First-principles data

When tetragonal Co₂Fe₃MnSi₂ [P4̄m2] is calculated with PBE, the calculated density is 7.49 g/cm³, the formation energy ΔE_cp relative to the most competing phases is 9 meV atom⁻¹, the atomisation energy per atom is 5.09 eV/atom and the total density of states (TDOS) at E_F is 0.55 per eV per atom. When monoclinic KSb₂ [C2/m] is calculated with r2SCAN, the calculated VBM–CBM gap is 0.48 eV. We ran HSE06 on monoclinic germania [P2/m] and found that its calculated VBM–CBM gap is 3.84 eV. Experiment gives GeO2 (rutile, P42/mnm) a band gap of 4.68 eV (10 K, optical absorption). We ran r2SCAN+rVV10 on monoclinic Br₄PbSr [P2₁] and found that its calculated density is 5.16 g/cm³ and its atomisation energy per atom is 3.56 eV/atom. We ran PBE on rhombohedral CuF₆Fe [R32] and found that its total magnetic moment per atom is 0.00 μB/atom. When cubic germanium nitride [P4̄3m] is calculated with r2SCAN, the E_f is 0.02 eV/atom. Measurements on Ge3N4 (phase not stated) find a formation enthalpy of -65.3 kJ/mol (298 K). We ran HSE06 on trigonal LiO₃YZn [P3m1] and found that its calculated VBM–CBM gap is 3.96 eV. We ran r2SCAN on hexagonal AlCOY [P6₃mc] and found that its bulk modulus is 163 GPa. When Rb3TbS3 [C2/m] is calculated with HSE06 (remark: 4f levels left out), the calculated smallest direct gap is 3.41 eV. We ran r2SCAN on tetragonal Ge₂Ni₂ScV [P4̄m2] and found that its total magnetic moment per atom is 0.00 μB/atom. We ran PBEsol on Ag2NiO2 [R-3m] (remark: the magnetic order is undecided) and found that its total magnetic moment per atom is 0.09 μB/atom. We ran r2SCAN on cubic SiTi₆W [Pm3̄] and found that its atomic volume is 16.3 Å3/atom. When monoclinic Na₂Se₄SiZn [C2] is calculated with r2SCAN, the calculated density is 3.85 g/cm³, the formation energy ΔE_cp relative to the most competing phases is 36 meV atom⁻¹ and the atomisation energy per atom is 3.24 eV/atom. We ran r2SCAN on LiOsO3 [R-3] and found that its atomic volume is 10.8 Å3/atom. When tetragonal Ag₄Sc [I4/m] is calculated with PBE, the E_f is -0.21 eV/atom. When monoclinic ILaP [C2/m] is calculated with r2SCAN+rVV10, the total magnetic moment per atom is 0.00 μB/atom.